Calculated properties

compound, symmetry, case, method, remark, result, experimental value
monoclinic Ca₂NiTeO₆, P2₁/c, -, r²SCAN+U, -, bulk modulus B 151 GPa, -
hexagonal TaWN₂, P6̄m2, -, r²SCAN, -, calculated Eg 0.00 eV, -
(1 1 0)-oriented monoclinic Ag₂CuFeO₄ surface, P2/m, -, r²SCAN+U, -, E_surf 1.09 J/m2, -
(0 0 1)-oriented tetragonal LaMg₆Zn₂ surface, P4/mmm, -, r²SCAN, "on the first side of (001), nearest to Mg", energy barrier for dissociating gaseous H₂ on the surface (r²SCAN) 0.78 eV; transition-state (TS) energy for H₂ splitting at the r2SCAN level 0.78 eV, -
cubic Nb₃Ni, Fm3̄m, -, r²SCAN+rVV10, -, ΔHf 0.04 eV per atom, -
(0 0 1)-oriented monoclinic CdC₆H₆O₆N₂·5H₂O surface, C2/c, -, r²SCAN+rVV10, -, E_surf 1.61 J/m2, -
layered perovskite Rb₂NiF₄, -, -, r²SCAN, -, net spin moment 0.00 μB per atom, -
(1 0 0)-oriented cubic Ag₂₆CrF₂₇ surface, Fm3̄m, -, r²SCAN, perhaps lowered by a distortion, E_surf 0.36 J/m2, -
monoclinic Y₃NiRh, P2₁/m, -, r²SCAN, -, ΔHf -0.51 eV per atom, -
LuSnO, P4/nmm, (103) surface, r²SCAN, -, E_surf 1.03 J/m2, -
(1 1 2)-oriented tetragonal UCoGa₅ surface, P4/mmm, -, r²SCAN, -, meta-GGA (r2SCAN) adsorption energy for *H -0.45 eV; meta-GGA (r2SCAN) adsorption energy for *N -1.05 eV; r²SCAN adsorption energy difference ΔE_H* − ΔE_N* 0.60 eV, -
tetragonal Th₂Au, I4/mcm, -, r²SCAN+rVV10, -, net spin moment 0.00 μB per atom, -
alpha-ZnP2O6, C2/c, -, "a hybrid's calculation of manganese's light (HSE06 ΔSCF on r²SCAN+U's structure, scaled to measurement)", -, Mn²⁺ emission energy 1.991 eV, -
orthorhombic ScPtCu₂, Pmmn, -, r²SCAN, -, ΔHf -0.61 eV per atom, -
(3 1 0)-oriented tetragonal Fe₃Co surface, P4/mmm, -, r²SCAN, -, E_surf 2.78 J/m2, -
monoclinic Ba₇B₄Se₁₃, C2/c, -, r²SCAN+rVV10, -, V/N 28.7 Å³/atom, volume = 28.81 Å³/atom (diffraction)
cubic Ta₃Cu₂N, P4₁32, -, r²SCAN, -, bulk modulus B 237 GPa, -
(101̄4)-oriented hexagonal WNiP₂ surface, P6₃/mmc, nonmagnetic calculation, r²SCAN, -, E_surf 1.62 J/m2, -
Sr2BeO3, Cmce, -, r²SCAN+rVV10, -, V/N 13.1 Å³/atom, -
tetragonal Hf₃Zn₂Ga₁₀Al, P4mm, -, r²SCAN+rVV10, -, calculated Eg 0.00 eV, -
orthorhombic Sm₅In₂Te₂, Cmce, -, r²SCAN+rVV10, -, G 28 GPa; Young's modulus E 73 GPa, -
(0 1 5)-oriented orthorhombic V₃B₄ surface, Immm, -, r²SCAN, -, vacuum work function 4.73 eV, -
CoSbS, P213, interstitial P, "r²SCAN, against HSE06's band edges", -, donor transition level below the conduction band minimum 0.62 eV; distance of the deepest charge transition level from the closer band edge 0.64 eV, -
monoclinic K₂ThO₃, C2/c, -, r²SCAN+rVV10, -, density ρ 5.42 g/cm3; decomposition energy (negative if stable) -84 meV/atom; cohesive energy 5.62 eV per atom, "density = 5.4 g/cm³ (monoclinic, Li2TiO3 type, experimental density)"
orthorhombic Mn₂GaB₂, Cmmm, -, r²SCAN, -, crystal elongation from the Wulff construction 1.35; flatness of the equilibrium crystal shape 1.045; proportion of the equilibrium particle surface occupied by the dominant facet type 40 %; ⟨γ⟩_Wulff 1.57 J/m2; formation energy ΔEf for a 5 nm crystallite -0.155 eV per atom, -
triclinic AgV₂O₆, P1̄, -, r²SCAN+U, -, O vacancy formation energy E_vac at the surface -0.43 eV, -
monoclinic Ti₅N₂, C2/c, -, LDA, -, density ρ 5.08 g/cm3; decomposition energy (negative if stable) 38 meV/atom; Fermi-level density of states 0.58 per eV per atom, -
orthorhombic Fe₅RhGa₆, Cmmm, -, r²SCAN, -, ΔHf -0.16 eV per atom, -
tetragonal potassium peroxychromate (K₃Cr(O₂)₄), I4̄2m, "ion: Cu, by: interstitial, directions: 1", "r²SCAN (on a learned potential's structures, which DFT didn't relax again where its forces were small, with any size correction from that potential's own relaxations)", -, copper interstitial migration energy along the most favorable pathway 0.739 eV, -
Y5Tl3, P63/mcm, -, r²SCAN, -, calculated Eg 0.00 eV, -
orthorhombic YIrGe, Pnma, -, r²SCAN+rVV10, -, ΔHf -1.02 eV per atom, -
rhombohedral Bi₂CoFeO₆, R3, -, r²SCAN, -, maximum local moment m_max 3.74 μB; magnetization 0.00 T; energy of the lowest non-ferromagnetic order relative to the ferromagnetic state -18 meV per magnetic atom, -